Within HSE06+D3, triclinic C12H18Cd2Cl4N6S2 [No. 2] is found to have a unit cell dimension a of 7.796 Å, a cell length b of 8.645 Å, a lattice constant c of 8.730 Å, a density of 2.097 g/cc and an average nearest-neighbor distance of 1.341 Å. When it is measured, a = 7.744, b = 8.687, c = 8.756 Å (single crystal, 150 K, single-crystal X-ray diffraction, on the paper's own axes). monoclinic C2H6Zn [No. 14] (under 4 GPa pressure) was studied in HSE06+D3, where its unit cell dimension a equals 3.592 Å, its cell length b equals 6.459 Å, its lattice constant c equals 6.827 Å, its density equals 2.276 g/cc, its average nearest-neighbor distance equals 1.183 Å and its min. Zn–1NN distance equals 1.928 Å. In the lab, C2H6Zn (P21/c) shows a = 7.457 Å (single crystal, 150 K, single-crystal X-ray diffraction, on the paper's own axes).